DFT results

SnHfO3 in No. 148, (0001) biaxial strain, ε = -3%; r²SCAN+rVV10; mean electron effective mass: 0.97 m_e
Sr3AlAs3 in No. 64, -4.5% uniaxial deformation along [100], cell otherwise fixed; DFT-r2SCAN; mean distance to the nearest neighbour: 2.711 Å; shortest distance from Sr to its first shell of neighbours: 3.042 Å; longest distance from Sr to its first shell of neighbours: 3.634 Å
CdZnIn4O8 in No. 216; HSE06@PBE; theoretical smallest direct gap: 2.710 eV
LiAg3Cl4 in No. 215; PET-OMat-S (machine-learned potential); longitudinal speed of sound in a polycrystal: 2.974 km/s; transverse speed of sound in a polycrystal: 1.099 km/s; elastic Debye temperature: 125.6 K
Mo4SeS7 in No. 8; vdW-DF-cx; hole mass (harmonic mean over directions): 0.741 m_e
W4SeS7 in R3m, +1% biaxial strain in the (0001) plane; PBE+D3(BJ); lowest optical phonon at the zone centre (negative if imaginary): 123.2 cm⁻¹; mean electronic relative permittivity: 12.14
Li3BiSe3 in No. 161; PBE0; theoretical band gap: 3.64 eV
MnFe2Ni3 in No. 10; AM05; net magnetic moment: 1.44 μB/atom
GeO in No. 129, 1.5 GPa; HSEsol; theoretical smallest direct gap: 2.596 eV
AgAlSeS in No. 24, (001) biaxial strain, ε = -1%; DFT-PBEsol; longest distance from Al to its first shell of neighbours: 2.389 Å; strain normal to the (001) plane: 1.462 %
wolframite-type MgWO4; DFT-r2SCAN; volume: 10.9 Å³/atom; vs measured: volume = 10.98 Å³/atom (diffraction)
Na2ZnSe2 in No. 72; PBE0@PBE; theoretical smallest direct gap: 3.537 eV; vs measured: band gap = 2.9 eV (powder, diffuse reflectance)